First-principles data

Task: estimate the GGA-PBE result for a (101̄0)-oriented TiTa₂C₃ surface (P3̄m1) (10.8 Å thin film).
Answer: work function 4.30 eV

Q: What does LDA give for a free-standing 2D crystal of Sn₃S₂Se₄ (Cm) (1 ML) (remark: doubtful)?
A: The ionization energy is 6.00 eV.

Task: estimate the PET-OMAD-S (machine-learned potential) result for substitutional lead on the scandium site (PbSc) in AlSc₂N₃ (Immm) (1 out of 10).
Answer: substitution energy 7.47 eV

Task: estimate the GGA-PBE result for a (010)-oriented CuAgS₂ surface (P2₁/c) (4.7 Å thin film).
Answer: density of states within about 0.2 eV of the Fermi level 0.976 states/eV per atom

Experiment gives Al (fcc, Fm-3m) a mean surface energy of 1.169 J/m² (polycrystal, ultrasonic measurement).
Task: estimate the r²SCAN result for a (111)-oriented face-centered cubic aluminum surface (9.3 Å thin film).
Answer: surface energy 0.97 J/m2

Q: What does GGA-PBE give for ordered Cd₀.₅Hg₀.₅S (R3m)?
A: The volume is 26.4 Å³/atom.

Q: What does SCAN give for a free-standing 2D crystal of ordered Sn₀.₅Ge₀.₅Se (Pmc2₁) (3 ML) (remark: doubtful)?
A: The electron affinity is 4.35 eV.

Task: estimate the r²SCAN result for a neutral Se vacancy (site 2 of 3) in a sheet of Sb2Se3 (30-atom cell, Se-rich) (remark: doubtful: it includes the strain energy of another functional's geometry).
Answer: formation energy 1.44 eV

Q: What does GGA-PBEsol give for the (100) surface of NbMo (Cmmm) (9.7 Å film) (remark: doubtful: it includes the strain energy of another functional's geometry)?
A: The surface energy is 3.38 J/m2.

Task: estimate the GGA-PBEsol result for a boron substitutional (BC) in carbon (Fd3̄m) (1 out of 32) (remark: doubtful).
Answer: net spin moment of the cell 0.253 μB and largest spin moment on one atom 0.021 μB

Experimentally, TaLaN2O (perovskite) has an optical gap of 2.0 eV (powder, from absorption onset wavelength, diffuse reflectance).
Task: estimate the PBE0@PBE result for TaLaN₂O (Fmmm).
Answer: calculated band gap 2.49 eV

Task: estimate the HSE06@PBE result for a (101̄0)-oriented 2H-silicon carbide surface (H-terminated 10.7 Å slab).
Answer: electron affinity 1.83 eV

Task: estimate the GGA-PBEsol result for a (010)-oriented WSiGe surface (Pmmn) (8.1 Å thin film) (remark: doubtful: it includes the strain energy of another functional's geometry).
Answer: surface energy 2.17 J/m2

Q: What does PET-MAD-S 1.6 (machine-learned potential) give for the (110) surface of zinc-blende AlAs (F-43m) (16.1 Å film)?
A: The surface energy is 0.83 J/m2.

Q: What does rev-vdW-DF2 give for Cl substituting for S in WMoSTe3 (P3m1) (under +2.4% of biaxial strain in the (0001) plane (on the ordered crystal's own axes), 1 in 4) (remark: doubtful)?
A: The net spin moment of the cell is 0.253 μB and the largest spin moment on one atom is 0.088 μB.

Q: What does PET-MAD-S 1.6 (machine-learned potential) give for a neutral W vacancy in tetragonal WSi2 (I4/mmm) (27-atom cell, Si-rich)?
A: The formation energy is 2.66 eV.

Q: What does RPBE+D3 give for a free-standing 2D crystal of GaLaTe₃ (P3m1) (1 ML)?
A: The cleavage energy is 0.34 J/m2.

Q: What does GGA-PBEsol give for a (100)-oriented PbBe₂LiGe surface (P4/nmm) (5.9 Å thin film)?
A: The work function is 4.02 eV.

Q: What does GGA-PBEsol give for ordered LaIn₄.₅Ga₁.₅ (Cm)?
A: The energy of mixing from LaIn6 and LaGa6 in the P4/nbm structure is 7.063 meV/atom.

In the lab, the (0001) surface of Co (P63/mmc) shows a work function of 5.1 eV (hcp, (0001) face, 300 K, photoemission).
Task: estimate the LDA result for a (0001)-oriented α-cobalt surface (P6₃/mmc) (11.9 Å thin film).
Answer: work function 4.34 eV

Q: What does revTPSS give for a (110)-oriented silicon-I surface (H-terminated 3.8 Å slab)?
A: The electron affinity is 2.97 eV.

Q: What does PET-OMat-S+D3(BJ) (machine-learned potential) give for ZnY₂S₄ (Fd3̄m)?
A: The bulk modulus is 71 GPa.

Task: estimate the PET-OMAD-S (machine-learned potential) result for a (110)-oriented ordered PbS₀.₅Se₀.₅ surface (P4mm) (18.4 Å thin film).
Answer: surface energy 0.21 J/m2

Task: estimate the PW91 result for a (010)-oriented CrTiH surface (Amm2) (6.4 Å thin film) (remark: doubtful: it includes the strain energy of another functional's geometry).
Answer: surface energy 2.17 J/m2